MACE-MPA-0 (machine-learned potential) predicts that ordered PbTi0.5Hf0.5O3 [Amm2] has a lowest ω_opt(Γ) (< 0 if imaginary) of -66.15 cm^-1.
PBEsol gives GaN3Sc2 [P-3m1] ((0001) biaxial strain, ε∥ = +1%, ε⊥ = 0) a mean NN distance of 2.198 angstrom, a shortest center-to-vertex distance in the N coordination polyhedron of 2.172 angstrom and a longest N–X distance (X = first-shell neighbor) of 2.238 angstrom.
WC predicts that Pt2Si2Y [P4/nmm] has an atomic volume of 17.1 Å3/atom.
r2SCAN gives Hf2N4Si [Fd-3m] an incompressibility of 257 GPa.
PBEsol gives BaO6PbTi2 [I4mm] (remark: doubtful: it relaxed to a cell whose proportions differ from the given one's by over 8%) an atomic volume of 12.8 Å3/atom.
PBE gives NaLiGe4O6 [P-3m1] (remark: doubtful) an average DOS within approximately ±0.4 eV of the Fermi level of 0.327 states/eV per atom.
LDA (VWN) predicts that HfSb [Pm-3m] (in the unit cell of HfPb) has an average DOS within approximately ±0.2 eV of the Fermi level of 1.104 states/eV per atom and an average vF of 4.358 10⁵ m/s.
PBE+D3(BJ) predicts that ordered MoS0.25Se0.75Te [P3m1] (+1.6% (0001) biaxial strain) has an E(ε) − E(0) of 5.897 meV atom⁻¹ and an average in-plane stress (σxx + σyy)/2 (tensile > 0) of 2.888 GPa.
LDA gives S2Se2TaW [P3m1] (-1.2% [1-100] uniaxial strain) (remark: doubtful: the average over energy may be far from the value at the Fermi level itself, and can even change the other way) an average DOS within approximately ±0.4 eV of the Fermi level of 0.360 states/eV per atom.
r2SCAN gives O4TaTi [Cmmm] (in the unit cell of YTaO4) an average DOS within approximately ±0.2 eV of the Fermi level of 0.285 states/eV per atom, a spin polarisation near the Fermi level of 93.26 % and a maximum local spin moment of 0.830 μB.
PET-MAD-S 1.6+D3(BJ) (machine-learned potential) gives B4N3P [R-3m] an atomic volume of 11.4 Å3/atom.
LAK gives ordered Sn0.5Si0.5O2 [F-43m] an atomic volume of 22.4 Å3/atom.
PBE+D3(BJ) predicts that LiNaO [P4/nmm] (-2.4% biaxial strain in the (001) plane) has an atomic volume of 9.6 Å3/atom.
PBE+D2 predicts that O8Ru3Ti [Immm] (-0.8% (001) biaxial strain) has a theoretical band-gap energy of 0.00 eV.
PBEsol gives dicopper oxide (Cu2O) [Pn-3m] (-1.2% (110) biaxial strain) an atomic volume of 12.6 Å3/atom. Experimentally, unstrained Cu2O (Pn-3m) has a volume of 12.97 Å³/atom (diffraction).
PBE+U predicts that BaF5Fe [P212121] has a unit cell dimension a of 5.276 angstrom, a cell length b of 5.784 angstrom and a cell parameter along the c axis of 14.21 angstrom.
rev-vdW-DF2 gives hexagonal boron nitride (-3% (0001) biaxial strain) (remark: doubtful) a reciprocal of the direction-averaged inverse hole effective mass of 0.937 mₑ.
PBE predicts that orthorhombic tridymite (silicon dioxide) [C2221] has an atomic volume of 15.7 Å3/atom. Experimentally, it has a volume of 15.08 Å³/atom (diffraction).
PBE predicts that As2Mg4O9 [P-3] (P-3 site ordering, fraction of unlike pairs = 67%) has an atomic volume of 10.2 Å3/atom.
PBE predicts that Al4Cu2IrNi [Pmm2] has a theoretical band-gap energy of 0.00 eV.
PBEsol gives RuPd2Ni3Si3 [Amm2] an average DOS within approximately ±0.2 eV of the Fermi level of 0.459 states/eV per atom.
SevenNet-0 (machine-learned potential) predicts that CoRuTa4 [P4/mmm] has a C44 of 7.26 GPa.
PBE predicts that LaS3Sc [P3m1] (remark: doubtful) has an electron effective mass m* of 1.65 mₑ.
PBE+D3(BJ) predicts that ordered In0.5Ga0.5S0.5Se0.5 [P-6m2] (+1.5% (0001) biaxial strain) has an atomic volume of 25.8 Å3/atom.